Simulation summary

Formula; Space group; Case; Functional; Remark; Result; lab value
cubic cadmium(II) telluride; F-43m; (111) plane strained biaxially by +3%; PBEsol; without LO-TO splitting; highest zone-center phonon 137 cm⁻¹; unstrained CdTe (F-43m): highest zone-centre phonon = 141 cm⁻¹ (Raman scattering)
Nb2Ni3Ag; R-3m; -; LDA; -; calculated band gap 0.00 eV; -
GeSSe; -; freestanding sheet; PBE; doubtful; ionization energy 5.75 eV; -
ordered Zr0.5Ti0.5O2; P-4m2; at 2 GPa; PBE; -; change in volume -1.347 %; -
CuCdGaO3; P3m1; -; PBEsol; doubtful: the average over energy may be far from the value at the Fermi level itself, and can even change the other way; density of states within about 0.2 eV of the Fermi level 0.548 states/eV per atom; -
Ga4As3Bi; Pmm2; -; PBEsol; -; volume 24.7 Å³ per atom; -
Mn3Fe3Sn2; P-6m2; -3% biaxial strain in the (0001) plane; r2SCAN; -; magnetic moment 1.96 μB per atom; -
ordered W0.25Mo0.75Te2; Imm2; strained +3% in shear between [001] and [010]; rev-vdW-DF2; -; "mean distance to the nearest neighbour 2.729 Å; shortest distance from Te to its first shell of neighbours 2.727 Å; longest distance from Te to its first shell of neighbours 2.737 Å"; -
KAuS; Cmcm; -0.8% axial strain in the [001] direction; PBEsol; -; electron effective mass 0.43 electron masses; -
ordered Na0.5Li0.5C; C2/c; -; PBE0@PBE; -; calculated smallest direct gap 5.554 eV; -
Zr2Nb3C2N3; I4mm; (100) plane strained biaxially by +1.5%; RPBE; -; density of states within about 0.2 eV of the Fermi level 0.374 states/eV per atom; -
Cs3ScCl6; Fm-3m; at the lattice parameters of Rb3ScCl6; PBEsol; doubtful; electron effective mass 1.60 electron masses; -